Calculated properties

1. orthorhombic O2 Te1 [#43], +2% axial strain in the [010] direction: DFT-PBEsol (remark: doubtful: it relaxed to a cell whose proportions differ from the given one's by over 8%) volume per atom 15.5 A^3/atom; vs expt.: unstrained O2 Te1 (P41212): volume = 14.66 Å³/atom (diffraction)
2. orthorhombic Mg4 Ni1 Rh1 [#65], biaxial ε∥ = -3%, (010) plane: PET-OMat-S (machine-learned potential) volume per atom 16.3 A^3/atom
3. orthorhombic Sc1 Zr3 [#25]: r²SCAN+D3(BJ) (remark: doubtful: the average over energy may be far from the value at the Fermi level itself, and can even change the other way) density of states within about 0.2 eV of the Fermi energy 0.818 states/eV per atom, mean magnitude of the group velocity on the Fermi surface 2.733 10⁵ m/s
4. tetragonal Ga1 Na1 O4 Pb1 [#82]: DFT (LDA) calculated direct band gap 1.414 eV
5. trigonal In3 P2 [#164]: DFT-PBEsol volume per atom 23.3 A^3/atom
6. rutile TiO₂ [#136], +5.4% shear, axes [110] and [001]: Buckingham (force field) strain-induced change in total energy 11.33 meV per atom, shear stress 6.641 GPa
7. CaSF [C2/m]: DFT-PBEsol (remark: doubtful: it relaxed to a cell whose proportions differ from the given one's by over 8%) volume per atom 17.3 A^3/atom
8. monoclinic Co1 Ru3 [#12]: HSE12s volume per atom 12.5 A^3/atom
9. tetragonal Hf1 Nb1 Si2 Y2 [#115]: r²SCAN+D3(BJ)-ATM volume per atom 21.4 A^3/atom
10. hexagonal La1 Pt1 Zn1 [#187]: DFT (LDA) volume per atom 21.1 A^3/atom
11. Fe2Ni2Al [R-3m]: DFT-r2SCAN net magnetization 1.32 μ_B/atom
12. monoclinic Pt1 S1 Se3 Te2 Zr2 [#8]: BEEF-vdW E_f -0.85 eV atom⁻¹
13. YRu2Ge2 [I4/mmm], on the lattice of CaRu2Ge2: DFT-r2SCAN (remark: without LO-TO splitting) ω_max(Γ) 286 cm-1
14. La2CoCuC [P4/mmm]: vdW-DF (remark: doubtful: it includes the strain energy of another functional's geometry) E_f -0.24 eV atom⁻¹
15. cubic Be4 O1 Se3 [#215], +2% axial strain in the [110] direction: DFT-HSE06 calculated Eg 2.41 eV
16. hexagonal S1 Zr2 [#194]: HSEsol lowest zone-center optical phonon frequency (negative if imaginary) 87.58 cm-1